ZnCd₂MgSe₄ [Pm], at 0.5 GPa
functional: DD-RSH-CAM
computed direct band gap: 2.649 eV

CdMgSeTe [R3m], at 1 GPa
functional: WC
computed direct band gap: 1.002 eV

Zn₂Cd₃Te₅ [I4̄m2]
functional: HSE06 hybrid DFT
computed direct band gap: 1.704 eV
measured: Zn0.40Cd0.60Te (alloy, F-43m): band gap = 1.84 eV (film, 4.5 K, exciton photoluminescence plus binding energy)

WSc₅YO₁₂ [P1], +2% equibiaxial strain in (001)
functional: r2SCAN+SOC
computed direct band gap: 3.567 eV

MgCdSn2P4 [I-4]
functional: HSE06 hybrid DFT
computed direct band gap: 1.665 eV

Al₂Be₂Si₂P₅N [P1], -3.6% uniaxial strain parallel to [100]
functional: M08-HX
computed direct band gap: 3.932 eV

Ag₂CaSe₂ [I4/mmm], with the lattice vectors of SrAg₂Se₂
functional: GGA-PBEsol
remark: doubtful: the gap is so narrow that the bands may be crossed or inverted
computed direct band gap: 0.256 eV

TiSi₂C₃ [Pmm2], with the lattice vectors of ZrSi₂C₃
functional: HSE03
computed direct band gap: 2.089 eV

AlRhTiMg [F4̄3m]
functional: HSE06 hybrid DFT
computed direct band gap: 1.892 eV
hole effective mass (harmonic mean over directions): 0.849 m₀

AuNaF₆ [R3̄]
functional: HSE06 hybrid DFT
computed direct band gap: 4.431 eV

AlAuTi [F4̄3m]
functional: GGA-PBEsol
computed direct band gap: 0.758 eV

SnZrRa₂O₆ [Fm3̄m], +2% equibiaxial strain in (001)
functional: HSE06 hybrid DFT
computed direct band gap: 5.195 eV

Zn₂HgS₃ [R3m]
functional: DD-PBE0
computed direct band gap: 1.580 eV

NbKS₂ [P6₃/mmc]
functional: HSE06 hybrid DFT
computed direct band gap: 1.602 eV

SiS2 [P42/nmc]
functional: DD-RSH-CAM
computed direct band gap: 3.511 eV

Ca₄PBiO [I4mm]
functional: HSE06 hybrid DFT
computed direct band gap: 1.965 eV

Nb₂NaRbO₆ [Pm], with the lattice vectors of KNaNb₂O₆
functional: GGA-PBEsol
computed direct band gap: 2.288 eV

LaTlTe₂ [R3m], with the lattice vectors of KLaTe₂
functional: HSE06 hybrid DFT
computed direct band gap: 2.532 eV

Ga₂Ag₂SSe₃ [C2]
functional: HSE06 hybrid DFT
computed direct band gap: 1.589 eV

SiO2 [C2221], +2.4% shear strain between [100] and [010]
functional: HSE06 hybrid DFT
computed direct band gap: 7.518 eV
measured: unstrained SiO2 (P42/mnm): optical gap = 8.75 eV (single crystal, 290 K, optical absorption threshold)

Ba4ZnO5 [I4]
functional: HSE06 hybrid DFT
computed direct band gap: 3.784 eV
hole effective mass (harmonic mean over directions): 1.420 m₀

HfGe₃O₈ [P2/m], with the lattice vectors of HfTi₃O₈
functional: GGA-PBEsol
computed direct band gap: 0.959 eV

Zn2CdHgS3Se [Pm], -1.2% biaxial strain in the (001) plane
functional: evGW0@r2SCAN
computed direct band gap: 1.637 eV

Li2TlPO4 [I-42m], -0.5% uniaxial strain along [100]
functional: LAK
computed direct band gap: 4.025 eV

I [P2/c], +2% biaxial strain in the (001) plane, other dimensions held
functional: rVV10
computed direct band gap: 0.917 eV
measured: unstrained I (Cmce): band gap = 1.3 eV

Ge₃O₄ [Pbam]
functional: AM05
computed direct band gap: 1.643 eV

titania [Pna2₁], -2% uniaxial strain parallel to [010]
functional: GFN1-xTB (tight binding)
computed direct band gap: 3.155 eV
measured: unstrained TiO2 (anatase, I41/amd): smallest direct gap = 3.5 eV

Cd2HgZnSe4 [Cm], +0.8% biaxial strain in the (001) plane
functional: r2SCAN meta-GGA
computed direct band gap: 0.618 eV

Cs2HgGeS4 [C2], on the lattice of Cs2HgSnS4
functional: GGA-PBEsol
computed direct band gap: 1.828 eV

IrSrLiH₆ [F4̄3m]
functional: mBEEF
computed direct band gap: 3.952 eV

LiInS2 [P-4m2]
functional: HSEsol
computed direct band gap: 2.937 eV
hole effective mass (harmonic mean over directions): 0.595 m₀
measured: LiInS2 (Pna21): band gap = 3.54 eV (single crystal)

Bi₄SnS₇ [P3̄m1], +1.2% uniaxial strain parallel to [112̄0]
functional: PBE0
computed direct band gap: 1.686 eV